First-principles data

[DFT-r2SCAN] Cu₂SrO₄ (space group Cmmm, No. 65): volume = 13.9 Å³ per atom
[r2SCAN+rVV10] YBrF (space group P4/nmm): volume = 19.9 Å³ per atom
[r2SCAN+rVV10] KAsSe₂ (space group Ama2, No. 40): volume = 33.4 Å³ per atom [measured: KAsSe2 (P1): volume 30.79 Å³/atom (diffraction)]
[r2SCAN+rVV10] KInTe2 (space group I-4m2): volume = 35.8 Å³ per atom [measured: KInTe2 (I4/mcm): volume 33.53 Å³/atom (diffraction)]